Calculated properties

Within optB88-vdW, V3S2 (I4/mmm) is found to have an average volume per atom of 15 A^3/atom. ZrVB4 (P6/mmm) was studied in OFR2, where its calculated E_g equals 0.0 eV. Within MACE-MPA-0 (machine-learned potential), the Ti-Nb-Cu compound Ti4NbCu3 (P4/mmm, tetragonal) (remark: without LO-TO splitting) is found to have a highest-frequency Γ mode without LO–TO splitting of 218 cm^-1. Within SCAN, the titanium tungsten oxide TiWO5 (Amm2, orthorhombic) is found to have a D(E) averaged from about 0.2 eV below to about 0.2 eV above E_F of 0.094 states/eV per atom. the strontium calcium oxide SrCaO2 (R-3m, rhombohedral) was studied in WC, where its m_h* (harmonic average over directions) equals 0.831 mₑ. Within DFT (PBEsol), the Ti-Ni-Cu-In compound TiNiCuIn (F-43m, cubic) (remark: without LO-TO splitting) is found to have a highest-frequency Γ mode without LO–TO splitting of 225 cm^-1. K2PbSe2O8 (R-3m, rhombohedral) (-1.6% (11-20) biaxial strain) was studied in PET-OMat-S+D3(BJ) (machine-learned potential), where its E_strained − E_unstrained equals 2.077 meV/atom and its average in-plane stress (tensile positive) equals -1.345 GPa. the cesium magnesium antimonide CsMgSb (P4/nmm, tetragonal) was studied in HSE06 hybrid DFT (remark: doubtful: it includes the strain energy of another functional's geometry), where its formation energy equals -0.7 eV/atom. magnesium metasilicate (C2/m, monoclinic) (+2.4% (001) biaxial strain) was studied in r2SCAN meta-GGA, where its maximum distance from O to its first-shell neighbors equals 1.715 Å and its lattice strain perpendicular to the (001) planes equals -0.781 %. the yttrium scandium selenide YScSe2 (R3m, rhombohedral) was studied in r²SCAN+SOC, where its D(E) averaged from about 0.2 eV below to about 0.2 eV above E_F equals 0.297 states/eV per atom and its mean Fermi speed equals 2.868 10⁵ m/s. Within r2SCAN meta-GGA, L12 ZrPt3 (+1.5% (001) biaxial strain) is found to have a D(E) averaged from about 0.2 eV below to about 0.2 eV above E_F of 0.139 states/eV per atom, an E_strained − E_unstrained of 7.729 meV/atom and an average in-plane stress (tensile positive) of 4.933 GPa. cubic perovskite rubidium magnesium chloride (-0.5% (110) biaxial strain) was studied in r2SCAN meta-GGA, where its wavenumber of the lowest-lying optical phonon at the Brillouin zone centre (negative if imaginary) equals 73.34 cm^-1, its orientationally averaged electronic relative permittivity ε_r,∞ equals 2.715 and its isotropically averaged refractive index n(λ → ∞) equals 1.648. In2Al2PSb3 (P3m1, trigonal) (constrained to the In2Ga2PSb3 lattice) was studied in r2SCAN meta-GGA, where its wavenumber of the lowest-lying optical phonon at the Brillouin zone centre (negative if imaginary) equals 33.45 cm^-1. Within MACE-MPA-0 (machine-learned potential), the Co-Ni compound CoNi5 (P4/mmm, tetragonal) (ε_[110] = +0.8%, uniaxial) is found to have a wavenumber of the lowest-lying optical phonon at the Brillouin zone centre (negative if imaginary) of 109.6 cm^-1. MgZn3S2Te2 (R3m) was studied in PET-OMat-S (machine-learned potential) (remark: without LO-TO splitting), where its highest-frequency Γ mode without LO–TO splitting equals 325 cm^-1. When MgV2O6 (C2/m) is measured, the highest zone-centre phonon is 925 cm⁻¹ (powder, Raman). magnesium metavanadate (C2/m, monoclinic) was studied in DFT (PBEsol) (remark: without LO-TO splitting), where its highest-frequency Γ mode without LO–TO splitting equals 1002 cm^-1.